CoNi₃SiGe₃ [Pm] by MACE-MPA-0 (machine-learned potential) (remark: without LO-TO splitting) -> highest Γ-point phonon frequency 329 cm-1
rock-salt LaSe [Fm-3m] by r2SCAN meta-GGA -> mean atomic volume 28 Å³ per atom; vs experiment: volume 27.65 Å³/atom (diffraction)